{"compound": "Nb2V2PdIn intermetallic", "space_group": "Cmm2", "system": "2/2 superlattice", "method": "DFT-PBEsol", "E_form [eV/atom]": -0.1}
{"compound": "CsKV2N4", "space_group": "F-43m", "method": "DFT-PBEsol", "remark": "doubtful: two programs disagree under PBEsol", "E_form [eV/atom]": -0.8}
{"compound": "Ca2Cu3Ga intermetallic", "space_group": "R-3m", "method": "r2SCAN+SOC", "remark": "doubtful: it includes the strain energy of another functional's geometry", "E_form [eV/atom]": -0.2}
{"compound": "HfVSe4 (hafnium vanadium selenide)", "space_group": "P-3m1", "method": "DFT-PBEsol", "remark": "doubtful: it includes the strain energy of another functional's geometry", "E_form [eV/atom]": -1.0}
{"compound": "Sr2MgZnP2F2", "space_group": "P-4m2", "system": "1/1 superlattice", "method": "DFT-PBEsol", "E_form [eV/atom]": -2.0}
{"compound": "Ba4GeP", "space_group": "P4/mmm", "method": "SG4", "remark": "doubtful: it includes the strain energy of another functional's geometry", "E_form [eV/atom]": -0.6}
{"compound": "HfInN2 (hafnium indium nitride)", "space_group": "P4/mmm", "system": "1/1 superlattice", "method": "DFT-PBEsol", "E_form [eV/atom]": -0.7}
{"compound": "InGaPSb", "space_group": "P2221", "method": "r2SCAN+D3(BJ)", "remark": "doubtful: it includes the strain energy of another functional's geometry", "E_form [eV/atom]": -0.2}
{"compound": "PdNiGe (palladium nickel germanide)", "space_group": "P4/nmm", "method": "DFT-PBEsol", "E_form [eV/atom]": -0.5}
{"compound": "Sc4CuAuZnAl", "space_group": "P3m1", "system": "3/3 superlattice", "method": "MACE-MPA-0 (machine-learned potential)", "E_form [eV/atom]": -0.5}
{"compound": "Hf2Sn2S2Se5Te", "space_group": "P3m1", "system": "4 + 4 superlattice", "method": "r2SCAN+D3(BJ)", "E_form [eV/atom]": -1.0}
{"compound": "Nb2Cr3Co intermetallic", "space_group": "R-3m", "method": "DFT-r2SCAN", "remark": "doubtful: it includes the strain energy of another functional's geometry", "E_form [eV/atom]": 0.1}
{"compound": "TiPtPdAu intermetallic", "space_group": "I-4m2", "method": "DFT-PBEsol", "E_form [eV/atom]": -0.7}
{"compound": "Ba2H2O2BrCl", "space_group": "P3m1", "system": "2/2 superlattice", "method": "MACE-MPA-0 (machine-learned potential)", "E_form [eV/atom]": -2.2}
{"compound": "Ru3AsP", "space_group": "P-3m1", "system": "2/2 superlattice", "method": "DFT-r2SCAN", "E_form [eV/atom]": -0.3}
{"compound": "NaLiTiCrSe4", "space_group": "P2/m", "system": "1/1 superlattice", "method": "DFT (LDA)", "remark": "doubtful: it includes the strain energy of another functional's geometry", "E_form [eV/atom]": -0.9}
{"compound": "Li2PbPH", "space_group": "Cmcm", "method": "DFT (LDA)", "remark": "doubtful: it includes the strain energy of another functional's geometry", "E_form [eV/atom]": -0.3}
{"compound": "HgCN2", "space_group": "R-3m", "method": "PET-MAD-S 1.6 (machine-learned potential)", "E_form [eV/atom]": 0.4, "experimental value": "HgCN2 (phase not stated): formation enthalpy 276 kJ/mol (298 K)"}
{"compound": "U2AsPS2", "space_group": "P4/nmm", "system": "1 + 1 superlattice", "method": "DFT-PBEsol", "E_form [eV/atom]": -1.2}
{"compound": "Pd3AuIn intermetallic", "space_group": "C2/c", "method": "DFT-PBEsol", "E_form [eV/atom]": -0.4}
{"compound": "FeIr4ZnGa2 intermetallic", "space_group": "P4/mmm", "method": "SevenNet-l3i5 (machine-learned potential)", "remark": "doubtful: it relaxed to a cell whose proportions differ from the given one's by over 8%", "E_form [eV/atom]": -0.3}
{"compound": "Pt6AgAu intermetallic", "space_group": "P4/mmm", "system": "2/2 superlattice", "method": "TM", "remark": "doubtful: it includes the strain energy of another functional's geometry", "E_form [eV/atom]": 0.0}
{"compound": "Ba2ZrNbO6", "space_group": "P4/mmm", "system": "1 + 1 superlattice", "method": "SCAN+rVV10", "E_form [eV/atom]": -3.5}
{"compound": "Y10CP", "space_group": "R-3m", "system": "2/2 superlattice", "method": "DFT-PBEsol", "E_form [eV/atom]": -0.3}
{"compound": "CuAgSc2S4 (copper silver scandium sulfide)", "space_group": "I-4", "system": "1/1 superlattice", "method": "DFT-PBEsol", "E_form [eV/atom]": -1.1}
{"compound": "Pd2In3 intermetallic", "space_group": "P-3m1", "method": "optB88-vdW", "remark": "doubtful: it includes the strain energy of another functional's geometry", "E_form [eV/atom]": -0.4, "experimental value": "formation enthalpy -285 kJ/mol (at 300 K, by direct drop calorimetry)"}
{"compound": "A15 Mo3Pt", "space_group": "Pm-3n", "method": "DFT-PBEsol", "E_form [eV/atom]": -0.1}
{"compound": "C15 TiCo2", "space_group": "Fd-3m", "method": "DFT-r2SCAN", "E_form [eV/atom]": -0.2}
{"compound": "NbMoAs2", "space_group": "C2", "system": "3 + 3 superlattice", "method": "DFT-r2SCAN", "E_form [eV/atom]": -0.5}
{"compound": "BaLaLuO2", "space_group": "Pmmn", "system": "2 + 2 superlattice", "method": "DFT-PBEsol", "E_form [eV/atom]": -2.3}
{"compound": "GdTaO4 (gadolinium tantalum oxide)", "space_group": "P2/c", "method": "DFT-r2SCAN", "remark": "doubtful: it includes the strain energy of another functional's geometry", "E_form [eV/atom]": -3.5}
{"compound": "Nb2V2Pt intermetallic", "space_group": "P2/m", "system": "1/1 superlattice", "method": "DFT-r2SCAN", "E_form [eV/atom]": -0.2}